Simulation summary

In2Ga5P7 (R3m), +4.5% uniaxial strain along [0001] by PET-OMAD-S (machine-learned potential) → volume 22 Å3/atom
trigonal ordered Mo0.5W0.5Al5 (P312, #149) by PET-OMat-S (machine-learned potential) → volume 15 Å3/atom
tetragonal OSc2Y2 (P4/mmm, #123), external pressure of 2 GPa by r2SCAN-L → volume 21 Å3/atom
tetragonal Mn3Pt (P-4m2, #115), +0.8% strain applied along the [100] axis by DFT-PBEsol → volume 13 Å3/atom; vs lab value: unstrained Mn3Pt (Pm-3m): volume 14.08 Å³/atom (diffraction)
Ca2ZrPt7P3 (I-4m2) by HSEsol → volume 17 Å3/atom
orthorhombic Ba2OS (Pmma, #51) by N12 → volume 25 Å3/atom
Mg5Cd3 (Cmmm) by MACE-MPA-0 (machine-learned potential) → volume 22 Å3/atom
cubic AlAuHfPd (F-43m, #216) by SCAN → volume 17 Å3/atom
orthorhombic AuCa2In4Li (Amm2, #38) by hybrid DFT (HSE06) → volume 24 Å3/atom
rhombohedral Nb7Ni (R-3m, #166) by PET-OMat-S (machine-learned potential) → volume 17 Å3/atom
cubic MnPt12Zn3 (Im-3m, #229) by DFT-PBEsol → volume 15 Å3/atom
TaNO (C2/m) by hybrid DFT (HSE06) → volume 13 Å3/atom; vs lab value: volume 13.51 Å³/atom (diffraction)
monoclinic Ga4O8Ti (C2/m, #12), external pressure of 6 GPa by GFN1-xTB (tight binding) → volume 11 Å3/atom
Ca2AuO2Cl (R-3m), +2% biaxial strain in the (0001) plane by DFT (LDA) → volume 18 Å3/atom
K2NiF4-type calcium orthosilicate (I4/mmm, #139), external pressure of 8 GPa by rigid-ion Morse (force field) → volume 11 Å3/atom; vs lab value: Ca2SiO4 (P21/c) at ambient pressure: volume 12.24 Å³/atom (diffraction)
infinite-layer SrCuO2 (P4/mmm), +1.5% uniaxial strain along [001] by HISS → volume 13 Å3/atom
NbRuCo4 (F-43m) by rMS-RPBEl → volume 12 Å3/atom
cubic P6Sr (Pm-3m, #221) by MS2 → volume 29 Å3/atom
Mn2TiS4 (Cm), +1.6% biaxial strain in the (001) plane by DFT (r2SCAN) → volume 19 Å3/atom
trigonal silver thioaluminate (P3m1, #156), +1% strain applied along the [11-20] axis by hybrid DFT (HSE06) → volume 18 Å3/atom; vs lab value: unstrained AgAlS2 (P3m1): volume 18.14 Å³/atom (diffraction)
beta-BaHfO8P2 by DFT-PBEsol → volume 15 Å3/atom
rhombohedral ordered InP0.2Sb0.8 (R3m, #160) by DFT-PBEsol → volume 33 Å3/atom
CdSnSb2 (Pmm2) by DFT-PBEsol → volume 34 Å3/atom
TiIr (P4/mmm), -0.8% uniaxial strain along [001] by DFT (r2SCAN) → volume 15 Å3/atom; vs lab value: unstrained TiIr (P4/mmm): volume 15.21 Å³/atom (diffraction)
tetragonal ordered MgS0.375Se0.5Te0.125 (P4/mmm, #123) by PET-OMat-S (machine-learned potential) → volume 21 Å3/atom
monoclinic ordered GaSb0.25As0.75 (Cm, #8), -1.5% strain applied along the [001] axis by hybrid DFT (HSE06) → volume 24 Å3/atom
orthorhombic ordered LaPtSi0.5Ge1.5 (Amm2, #38), +1.5% strain applied along the [001] axis by PET-OMat-S (machine-learned potential) → volume 21 Å3/atom
hexagonal ordered GaTe0.5Se0.5 (P-6m2, #187) by HSE06+D3 → volume 28 Å3/atom
orthorhombic carbon bisulfide (Cmce, #64), external pressure of 2 GPa by DFT (LDA) → volume 19 Å3/atom
tetragonal Co5MnPt4 (P4/m, #83) by DFT-PBEsol → volume 13 Å3/atom
Nb3Mo3PbGe (R3) by optB86b-vdW → volume 17 Å3/atom
monoclinic ordered SrMgZn0.5Hg1.5Si2 (Cm, #8), Cm-ordered, unlike-pair fraction 50% by DFT-PBEsol → volume 21 Å3/atom